First-principles data

monoclinic Ge₅Si₃ (Cm, no. 8)
functional: SG4
average volume per atom: 21 Å³ per atom

monoclinic Y₂ZrScSn₄ (Cm, no. 8)
functional: MS-B86bl
average volume per atom: 25 Å³ per atom

anti-K2NiF4-type Ca₄Bi₂O
functional: r²SCAN
average volume per atom: 26 Å³ per atom

Sr2Ag2PSb (Amm2)
functional: PET-OMAD-S (machine-learned potential)
average volume per atom: 25 Å³ per atom

cubic Cs₂TlGaCl₆ (Fm3̄m, no. 225)
functional: PET-OMAD-S (machine-learned potential)
average volume per atom: 30 Å³ per atom

trigonal Pd₃PtAg₂S₆ (P3̄m1, no. 164)
functional: HSE
average volume per atom: 19 Å³ per atom

rhombohedral Mg₂YSbO₆ (R3̄, no. 148)
functional: GGA-PBEsol
average volume per atom: 12 Å³ per atom

hexagonal Sc₃AlO (P6₃/mmc, no. 194)
functional: HSE
average volume per atom: 17 Å³ per atom

LiH (Fm-3m)
functional: PET-OMAD-S (machine-learned potential)
average volume per atom: 8 Å³ per atom
experiment: volume 8.16 Å³/atom (diffraction)

YCrF6 (Fm-3m)
functional: r2SCAN+rVV10
average volume per atom: 17 Å³ per atom

zircon-type HfSiO₄, +1% biaxial strain in the (100) plane
functional: OFR2
average volume per atom: 11 Å³ per atom
experiment: unstrained HfSiO4 (I41/amd): volume 10.73 Å³/atom (diffraction)

rhombohedral ScI₃ (R3̄, no. 148), +1.5% biaxial strain in the (0001) plane
functional: HSE06+D3
average volume per atom: 41 Å³ per atom

tetragonal CdHg₂Zn₂Se₅ (I4̄m2, no. 119), +1% biaxial strain in the (001) plane
functional: r²SCAN
average volume per atom: 27 Å³ per atom

Zn2Hg2SeTe3 (P3m1), -2.4% biaxial strain in the (10-10) plane
functional: GGA-PBEsol
average volume per atom: 29 Å³ per atom

rock-salt ScS (Fm-3m), +3.6% uniaxial strain along [110]
functional: PET-OMat-S (machine-learned potential)
average volume per atom: 18 Å³ per atom
experiment: unstrained ScS (Fm-3m): volume 17.23 Å³/atom (diffraction)

cubic Ag₈B₃C (Pm3̄m, no. 221)
functional: PET-OMAD-S (machine-learned potential)
average volume per atom: 14 Å³ per atom

β-WO₃ (Pbcn, no. 60), +0.5% uniaxial strain along [100]
functional: r²SCAN
average volume per atom: 14 Å³ per atom
experiment: unstrained WO3 (P21/c): volume 13.24 Å³/atom (diffraction)

cubic CaInF₆ (Fm3̄m, no. 225)
functional: LDA
average volume per atom: 19 Å³ per atom

HfIr3 (Pm-3m), at 2 GPa
functional: GGA-PBEsol
average volume per atom: 15 Å³ per atom
experiment: HfIr3 (Pm-3m) at ambient pressure: volume 15.13 Å³/atom (diffraction)

tetragonal Y₂GeMoO₈ (I4̄, no. 82)
functional: GGA-PBEsol
average volume per atom: 12 Å³ per atom

orthorhombic InGaAl₃P₅ (Imm2, no. 44), +1% biaxial strain in the (001) plane
functional: GGA-PBEsol
average volume per atom: 21 Å³ per atom

rhombohedral ZrOHI (R3̄m, no. 166)
functional: LDA
average volume per atom: 15 Å³ per atom

hexagonal Ca₂Cu₂AsSb (P6̄m2, no. 187), -2.4% biaxial strain in the (10-10) plane
functional: MS-PBEl
average volume per atom: 21 Å³ per atom

tetragonal RuPt (P4/nmm, no. 129)
functional: vdW-DF-cx
average volume per atom: 14 Å³ per atom

TiPtAu (P4/nmm)
functional: HISS
average volume per atom: 16 Å³ per atom

Ti6Nb4CoPd (I4/mmm), +1% biaxial strain in the (110) plane
functional: MACE-MPA-0 (machine-learned potential)
average volume per atom: 17 Å³ per atom

trigonal K₃H₂F (P3̄m1, no. 164)
functional: r²SCAN
average volume per atom: 21 Å³ per atom

rhombohedral In₂Al₃N₄As (R3m, no. 160)
functional: GGA-PBEsol
average volume per atom: 14 Å³ per atom

tetragonal Ba₂IrH₅ (I4mm, no. 107)
functional: MS1
average volume per atom: 16 Å³ per atom

half-Heusler HfPdSn (F4̄3m, no. 216), at 1 GPa
functional: BEEF-vdW
average volume per atom: 22 Å³ per atom
experiment: HfPdSn (F-43m) at ambient pressure: volume 20.83 Å³/atom (diffraction)

tetragonal Mn₂InGa (P4/mmm, no. 123)
functional: PET-OMat-S (machine-learned potential)
average volume per atom: 15 Å³ per atom

orthorhombic HfV₅ (Cmmm, no. 65)
functional: GGA-PBEsol
average volume per atom: 14 Å³ per atom